Task: estimate the GGA-PBEsol result for CaNiN (P4/mmm, No. 123) (+1.6% uniaxial strain along [001]).
Answer: volume 14.7 Å³ per atom
In the lab, unstrained CaNiN (P42/mmc) shows a volume of 14.98 Å³/atom (diffraction).

Task: estimate the GGA-PBEsol result for AgCuS (Pnma, No. 62).
Answer: hole effective mass (harmonic mean over directions) 0.591 m₀

Task: estimate the PBEsol+DMFT result for Cr2NiZn (P4/mmm, No. 123).
Answer: largest long-lived d-shell local moment in the paramagnetic state 0.544 μB, max. d-shell μ_inst 2.129 μB and ratio of the quasiparticle effective mass to the band mass 1.583

Task: estimate the r²SCAN result for TaSiCSn (Pmm2, No. 25) (remark: doubtful).
Answer: D(E) averaged from about 0.2 eV below to about 0.2 eV above E_F 0.592 states/eV per atom